| compound | symmetry | system | method | remark | result | expt. |
|---|---|---|---|---|---|---|
| CrTiCN | Cm | +2.4% biaxial strain in the (001) plane | SCAN | - | DOS within ~0.4 eV of EF 0.123 states/eV per atom; largest local magnetic moment (spin contribution) 2.366 μ_B | - |
| Ta2NbWC4 | P-6m2 | (0001) plane strained biaxially by -3% | MACE-MPA-0 (machine-learned potential) | - | cell volume per atom 10.8 Å³ per atom | - |
| Zr2CS MAX phase | - | (11-20) plane strained biaxially by +2.4% | r2SCAN | - | cell volume per atom 16.1 Å³ per atom | unstrained Zr2CS (P63/mmc): volume 15.12 Å³/atom (diffraction) |
| MgZnO2 | P-4m2 | - | rigid-ion Morse (force field) | - | bulk modulus B0 136 GPa | - |
| CuZnO2 | R3m | - | PBE | - | Debye temperature from elastic constants 316.1 K | - |
| TiCu | P-6m2 | - | EAM (force field) | doubtful: it relaxed to a cell whose proportions differ from the given one's by over 8% | bulk modulus B0 97 GPa | - |
| Zn3GeO4 | Cm | - | rev-vdW-DF2 | - | ΔEf -1.23 eV/atom | - |
| HfZrSi2 | Pmc21 | - | PBE | - | cell volume per atom 17.4 Å³ per atom | - |
| PdNi3Ge2Si2 | Pm | at 5 GPa | CHGNet 0.3.0 (machine-learned potential) | - | cell volume per atom 13.2 Å³ per atom | - |
| Hf3S4Se2 | P-3m1 | (0001) plane strained biaxially by +1% | rev-vdW-DF2 | - | E(ε) − E(0) 2.276 meV per atom; mean in-plane stress (negative in compression) 1.547 GPa | - |
| RhCu3 | Cmmm | +0.75% biaxial strain in the (001) plane | r2SCAN | - | DOS within ~0.2 eV of EF 0.694 states/eV per atom; mean Fermi velocity ⟨vF⟩ 4.042 10⁵ m/s | - |
| GeSi5N8 | R-3m | at 3 GPa | HSE06@PBE | - | calculated minimum direct band gap 3.687 eV | - |
| Mo3ReS8 | Pmm2 | - | optB88-vdW | - | DOS within ~0.4 eV of EF 0.243 states/eV per atom | - |
| PbSi2CGe2 | Imm2 | at the lattice parameters of SnSi2CGe2 | PBEsol | - | average nearest-neighbour interatomic distance 2.212 angstrom; average Pb-site bond length (2 nearest neighbors) 2.324 angstrom | - |
| YPtSb | F-43m | (001) plane strained biaxially by +1% | PBE | - | wavenumber of the lowest-lying optical phonon at the Brillouin zone centre (negative if imaginary) 115.3 1/cm | - |
| ZrTi3N4 | C2/m | +0.75% [001] uniaxial strain | WC | - | cell volume per atom 10.1 Å³ per atom | - |